First-principles data

* S₃SeSn₂ (Ima2): HSE06 theoretical minimum direct energy gap 1.629 eV
* Al₅As₄Sb (I4̄m2): optB86b-vdW theoretical minimum direct energy gap 1.219 eV
* β-PtO2 (Pnnm): SG4 theoretical minimum direct energy gap 0.904 eV
* tellurium(IV) oxide (Fdd2), +2% uniaxial strain along [010], other dimensions held: HSE06 theoretical minimum direct energy gap 5.142 eV, energy relative to the unstrained structure 2.538 meV per atom, σ (uniaxial, tension positive) 2.812 GPa [measured: unstrained TeO2 (alpha-TeO2 (paratellurite), P41212): smallest direct gap 3.79 eV (powder, diffuse reflectance spectroscopy)]
* hexagonal lanthanum sesquioxide (P3̄m1), +1.8% shear strain between [1-100] and [0001]: SCAN theoretical minimum direct energy gap 4.349 eV [measured: La2O3 (C-form, Ia-3): optical gap 5.6 eV (film, onset of strong absorption, UV absorption edge)]
* AgBr₃Fr₄ (Cmmm): LDA (VWN) theoretical minimum direct energy gap 2.137 eV
* CaCl₂N₂ (C2/m), +1.6% biaxial strain in the (001) plane: evGW@r2SCAN theoretical minimum direct energy gap 11.01 eV
* K2NiF4-type dibarium stannate, -1% uniaxial strain along [001]: PBEsol theoretical minimum direct energy gap 3.153 eV
* Mg5SeTe4 (I-4m2), -1% biaxial strain in the (001) plane: HSEsol theoretical minimum direct energy gap 2.927 eV
* AlN₃Sc₂ (Cmcm): HSE06 theoretical minimum direct energy gap 1.704 eV, harmonic mean of the directional hole effective masses 0.385 m_0
* Al₂GaN₄Sc (P2/m): optB88-vdW theoretical minimum direct energy gap 1.882 eV
* zinc-blende BeS (F-43m): HSE06 theoretical minimum direct energy gap 6.842 eV